RbNaLi2O2 [Pmn21], +2.4% [001] uniaxial strain by PBE0@PBE => calculated smallest direct gap 3.770 eV
InP, -2% [110] uniaxial strain by DFT-HSE06 => calculated smallest direct gap 1.171 eV [experimental value: unstrained InP (F-43m): band gap = 1.35 eV (300 K)]
cubic perovskite PbSnO3 by GW (G0W0 from LDA) => calculated smallest direct gap 4.151 eV [experimental value: PbSnO3 (Fd-3m): band gap = 2.8 eV (powder, UV-vis diffuse reflectance)]
InS [P-6m2], using the InSe cell parameters by HSE06@PBE => calculated smallest direct gap 1.028 eV [experimental value: unstrained InS (β, orthorhombic): smallest direct gap = 2.58 eV]
CaMg2Bi2 [P-3m1] by PBEsol+D3(BJ)-ATM => calculated smallest direct gap 0.679 eV
YF3 [Pm-3m] by DFT-PBE => calculated smallest direct gap 7.601 eV
Ge2SSe3 [C2], +2% biaxial strain in the (100) plane by DFT-r2SCAN => calculated smallest direct gap 2.237 eV
BiYO2Te [I4mm], +1.6% [100] uniaxial strain by PBE+D3(BJ) => calculated smallest direct gap 1.341 eV